Calculated properties

Calculations on the (213) AgCuHgGeTe4 surface (I-4) with r²SCAN+rVV10 yield a surface energy of 0.5 J/m².
Calculations on KTlSiSe3 (C2/m) with r²SCAN+rVV10, without spin-orbit coupling, over all directions yield an electron effective mass m* of 0.95 m_0.
Calculations on SrAl2O(BO3)2 (R-3c) with DFT-r2SCAN yield a lattice thermal conductivity along the a axis at 300 K from the Boltzmann transport equation with r2SCAN of 2.37 W/m-K, a lattice contribution to the thermal conductivity along b at 300 K (Boltzmann transport, r2SCAN meta-GGA) of 2.37 W/m-K, a c-axis lattice thermal conductivity at 300 K from the Boltzmann transport equation with r2SCAN of 1.79 W/m-K, a phonon mean free path at 50% cumulative lattice thermal conductivity at 300 K (BTE, r2SCAN) of 2.6 nm, a mean κ_lat at 300 K with no phonon–isotope scattering (r2SCAN phonon BTE) of 2.19 W/m-K and a four-phonon scattering rate of heat-carrying phonons normalized to their total rate at 300 K (Boltzmann equation, r2SCAN functional) of 36.4 %.
Calculations on YAg4Zn2 (I4/mmm) with DFT-r2SCAN yield an incompressibility of 95 GPa.
Calculations on Zr6N (P-31m) with DFT-r2SCAN yield a mass per unit volume of 6.43 g/cc, a decomposition energy (negative if stable) of 18 meV atom⁻¹, a cohesive energy of 6.14 eV/atom and a density of states at the Fermi energy of 0.84 per eV per atom.
Calculations on Ni7Sn8 (P2/m) with DFT-r2SCAN yield a magnetic moment of 0.0 Bohr magnetons per atom.
Calculations on Mg2HgCdS4 (I-42m) with r²SCAN+rVV10 yield a magnetic moment of 0.0 Bohr magnetons per atom.
Calculations on CsCl-type YCd with DFT-PBEsol yield an ωln of 9.9 meV, an intrinsic London penetration depth of 58 nm, a ξ0 (clean limit) of 1606 nm and a twice the first moment of the Eliashberg function α²F(ω) of 64 meV².
Calculations on the (213) surface of Cu2BeSnTe4 (I-4) with r²SCAN+rVV10 (remark: may be polar) yield a surface energy of 0.6 J/m².
Calculations on Th2SI2 (R-3m) with DFT-r2SCAN yield a second-highest principal plasma energy divided by the highest of 1, a solar absorptance of a flat surface of 54 %, a luminous transmittance in daylight (10 nm film) of 53 %, a −ε′/ε″ (633 nm) of 0.00, a reflectance R at λ = 633 nm of 40 % and a variation of reflectance R with polarisation at 633 nm of 6 points.
With DFT-r2SCAN, we obtain for the (310) Nb surface (Im-3m) a work function φ of 3.7 eV. Measurements on it find a work function of 4.18 eV ((310) face).
With Boltzmann equation in the hybrid HSE06, we obtain for Li4V3OF11 (P1) (temperature: 300) (remark: without scattering by spins, k-mesh untested) a HSE06 lattice thermal conductivity κ_lat at 300 K, averaged over x, y and z of 1.96 W/m-K, a lattice contribution to the thermal conductivity at 300 K, minimized over direction (Boltzmann equation, HSE06 hybrid functional) of 1.62 W/m-K and a ratio of largest to smallest principal lattice thermal conductivity at 300 K from the phonon Boltzmann equation at the HSE06 level of 1.36.
With DFT-r2SCAN, we obtain for Ba2MnS3 (Pnma) a 1/α at 30.4 nm (TDDFT) of 79.4 nm, a 1/α at 58.4 nm (TDDFT) of 7.9 nm, a TD-DFT reflectivity R at λ = 30.4 nm of 0.44 % and a TD-DFT reflectivity R at λ = 58.4 nm of 12.6 %.
Calculations on BaMg6Zn2 (P2/m) with r²SCAN, from the optical spectrum yield a Drude plasma energy ħω_p of 4.88 eV.
Calculations on CsCu3S3 (Cmcm) with DFT-r2SCAN yield an incompressibility of 24 GPa.
With r²SCAN+rVV10, we obtain for the (10-12) Sc2TlC surface (P63/mmc) a surface energy of 1.5 J/m².
Calculations on TbFe2Al10 (Cmcm) with DFT-r2SCAN yield an incompressibility of 103 GPa.
Calculations on In3S2 (R-3m) with r²SCAN+rVV10 yield a V/N of 24 A^3/atom.
Calculations on ZrSnO4 (P2/c) with r²SCANh yield a ΔEf of -2.8 eV/atom.
With derived from AMSET without the carriers' screening of phonons (r²SCAN's bands fitted to HSE06's, with spin-orbit coupling), and from the phonons' Boltzmann equation (r²SCAN+rVV10), we obtain for AgInTeSe (I212121) a figure of merit zT at 300 K and optimal hole doping, with κl from first principles of 0.291.
With DFT-r2SCAN, we obtain for La3RuIn (Cmcm) an incompressibility of 40 GPa.
Calculations on calcite-type VBO3 (R-3c) with r²SCAN+U yield a phonon mean free path at 50% cumulative lattice thermal conductivity at 300 K (BTE, r2SCAN+U) of 42.8 nm and a 4-phonon to total scattering rate ratio τ_4ph⁻¹/τ_tot⁻¹ for heat-carrying modes (phonon BTE, r2SCAN+U, 300 K) of 3.0 %.
Calculations on half-Heusler NbCoSb (F-43m) with DFT-r2SCAN yield a magnetic moment of 0.3 Bohr magnetons per atom.
With DFT-r2SCAN, we obtain for the (100) surface of Fe8Si (I4/mmm) a surface energy of 2.3 J/m².